Computed values

We ran r²SCAN on Mg at the Cd position (Mg(Cd)) in CdSn2As2 (R-3m) (x_Mg = 14.3%) and found that its cell parameter a is 4.055 Å, its c-axis lattice parameter is 25.92 Å, its average distance from the dopant site to its 6 nearest neighbors is 2.870 Å and its relative change in volume per atom is -0.312 %.
When Pd at the Zr position (Pd(Zr)) (8-fold site) in Mn5Si3-type Zr5Si3 (1 of 20 replaced) is calculated with r²SCAN, the cell parameter a is 7.966 Å, the c-axis lattice parameter is 5.550 Å, the average distance from the dopant site to its 8 nearest neighbors is 2.799 Å and the relative change in volume per atom is -1.145 %.
When Sb at the Ge position (Sb(Ge)) in LaZn2GaGe (Cmme) (1 of 6 replaced) is calculated with r²SCAN, the cell parameter a is 6.150 Å, the lattice parameter b is 6.155 Å, the c-axis lattice parameter is 10.51 Å, the average distance from the dopant site to its 5 nearest neighbors is 2.743 Å and the relative change in volume per atom is 2.149 %.
We ran r²SCAN on Sc2CoSi2 (P4/mbm) and found that its cell parameter a is 6.138 Å and its c-axis lattice parameter is 4.183 Å.
When Cd at the Cu position (Cd(Cu)) in RbCuO (I4/mmm) (1 of 12 replaced) is calculated with r²SCAN, the cell parameter a is 9.593 Å, the c-axis lattice parameter is 5.810 Å, the average distance from the dopant site to its 2 nearest neighbors is 2.178 Å and the relative change in volume per atom is 2.246 %.
We ran r2SCAN+D3(BJ) on BiN9 (P-1) and found that its cell parameter a is 6.441 Å, its lattice parameter b is 6.782 Å and its c-axis lattice parameter is 6.831 Å.
We ran PBEsol on KPrTe2 (R-3m) and found that its cell parameter a is 4.560 Å, its c-axis lattice parameter is 24.21 Å, its mass density is 4.974 g/cm3, its average nearest-neighbor distance ⟨dNN⟩ is 3.237 Å and its shortest interatomic contact is 3.149 Å. In experiments on KPrTe2 (R-3m), a = 4.597 Å (single crystal, single-crystal X-ray diffraction).
When V3W3Mo2 (Immm) is calculated with r²SCAN, the cell parameter a is 3.092 Å, the lattice parameter b is 4.378 Å, the c-axis lattice parameter is 17.41 Å, the mass density is 12.63 g/cm3, the average nearest-neighbor distance ⟨dNN⟩ is 2.655 Å and the shortest interatomic contact is 2.647 Å.
We ran r²SCAN on Mg2TiRh4In (P4/mmm) and found that its cell parameter a is 4.369 Å and its c-axis lattice parameter is 6.294 Å.
When Sn3PtS4Se4 (P3m1) is calculated with rVV10, the cell parameter a is 3.796 Å and the c-axis lattice parameter is 22.98 Å.
We ran r²SCAN on In at the Cd position (In(Cd)) (site 7 of 7) in Cd7Se5Te2 (R3m) (1 of 21 replaced) and found that its cell parameter a is 4.438 Å, its c-axis lattice parameter is 75.92 Å, its average distance from the dopant site to its 4 nearest neighbors is 2.782 Å and its relative change in volume per atom is 0.819 %.
When Zn at the Pt position (Zn(Pt)) in RuRh2Pt (I4/mmm) (x_Zn = 20%) is calculated with r²SCAN, the cell parameter a is 3.817 Å, the c-axis lattice parameter is 7.648 Å, the average distance from the dopant site to its 12 nearest neighbors is 2.683 Å and the relative change in volume per atom is -0.646 %.
When Hf2ZrFe4Ge4 (C2/m) is calculated with r²SCAN, the cell parameter a is 7.785 Å, the lattice parameter b is 12.97 Å and the c-axis lattice parameter is 3.904 Å.
When V3Mo2Ru (Cmmm) is calculated with r²SCAN, the cell parameter a is 4.289 Å, the lattice parameter b is 12.87 Å, the c-axis lattice parameter is 6.071 Å, the mass density is 8.837 g/cm3, the average nearest-neighbor distance ⟨dNN⟩ is 2.615 Å and the shortest interatomic contact is 2.609 Å.
We ran HSE06 on N substituting for O in LaZrSbO6 (P312) (16.7% N) and found that its cell parameter a is 5.480 Å, its c-axis lattice parameter is 5.174 Å, its average distance from the dopant site to its 2 nearest neighbors is 2.141 Å and its relative change in volume per atom is 2.483 %.
We ran HSE06 on Y4AlSiNO8 (P21/c) and found that its cell parameter a is 7.594 Å, its lattice parameter b is 10.38 Å, its c-axis lattice parameter is 10.84 Å and its interaxial angle β in the conventional cell is 109.6 °. In experiments on it, a = 7.449, b = 10.393, c = 11.056 Å (300 K, powder XRD, on the paper's own axes).